First-principles data

- tetragonal AgCo₂Nb (P4/mmm, tetragonal), P4/mmm ordering, 33% unlike pairs: r²SCAN calculated density 9.582 g/cm³, average nearest-neighbor distance 2.581 Å
- SmMnGe (P4/nmm): PBEsol calculated density 8.023 g/cm³, average nearest-neighbor distance 2.635 Å, unit-cell edge length a 3.951 Å, unit-cell parameter c 7.368 Å, average distance from the Ge site to its 4 nearest neighbors 2.452 Å; vs measured: a = 4.134 Å (powder diffraction)
- orthorhombic Pt₃Ti₂ (Immm, orthorhombic): r²SCAN calculated density 14.70 g/cm³, average nearest-neighbor distance 2.696 Å, unit-cell edge length a 2.849 Å, b 3.745 Å, unit-cell parameter c 14.42 Å, average distance from the Ti site to its 12 nearest neighbors 2.799 Å
- tetragonal GaAl₂CuMo₂ (I4/mmm, tetragonal): PBEsol calculated density 7.160 g/cm³, average nearest-neighbor distance 2.624 Å, unit-cell edge length a 4.656 Å, unit-cell parameter c 16.23 Å, average distance from the Mo site to its 14 nearest neighbors 2.859 Å
- cubic YB₆ (Pm-3m, cubic), under biaxial strain of +2% in the (110) plane: r²SCAN calculated density 3.643 g/cm³, average nearest-neighbor distance 1.832 Å, shortest B–neighbor distance in the first coordination shell 1.634 Å, distance from B to its farthest first-shell neighbor 1.760 Å, out-of-plane strain normal to (110) -1.556 %; vs measured: unstrained YB6 (cubic, Pm-3m): density 3.72 g/cm³ (theoretical density)
- orthorhombic ZnMg₂P₂ (Ibam, orthorhombic): r²SCAN calculated density 3.246 g/cm³, average nearest-neighbor distance 2.495 Å, unit-cell edge length a 6.285 Å, b 10.60 Å, unit-cell parameter c 5.404 Å, average distance from the P site to its 7 nearest neighbors 2.637 Å
- Pb2IrO4 (I4/mmm): r²SCAN calculated density 11.11 g/cm³, average nearest-neighbor distance 2.132 Å, unit-cell edge length a 3.950 Å, unit-cell parameter c 12.85 Å, average distance from the Pb site to its 9 nearest neighbors 2.741 Å
- CoRh2S4 (Fd-3m): PBEsol calculated density 6.058 g/cm³, average nearest-neighbor distance 2.173 Å, unit-cell edge length a 9.516 Å, average distance from the Co site to its 4 nearest neighbors 2.100 Å; vs measured: a = 9.8 Å (spinel)
- monoclinic CrVB₂ (Cm, monoclinic): r²SCAN calculated density 6.019 g/cm³, average nearest-neighbor distance 1.976 Å, unit-cell edge length a 5.945 Å, b 11.71 Å, unit-cell parameter c 4.219 Å, interaxial angle β in the conventional cell 110.6 deg
- orthorhombic AlInN₂ (Pca2₁, orthorhombic): r²SCAN calculated density 5.564 g/cm³, average nearest-neighbor distance 1.953 Å, unit-cell edge length a 5.691 Å, b 6.758 Å, unit-cell parameter c 5.272 Å, average distance from the In site to its 4 nearest neighbors 2.163 Å
- tetragonal MgPb₂S₃ (I4/mmm, tetragonal): r²SCAN calculated density 6.084 g/cm³, average nearest-neighbor distance 2.630 Å, unit-cell edge length a 4.114 Å, unit-cell parameter c 17.25 Å, average distance from the Mg site to its 6 nearest neighbors 2.773 Å
- orthorhombic PtRu₄ (Immm, orthorhombic): r²SCAN calculated density 14.27 g/cm³, average nearest-neighbor distance 2.645 Å, unit-cell edge length a 2.700 Å, b 3.793 Å, unit-cell parameter c 13.62 Å, average distance from the Pt site to its 12 nearest neighbors 2.737 Å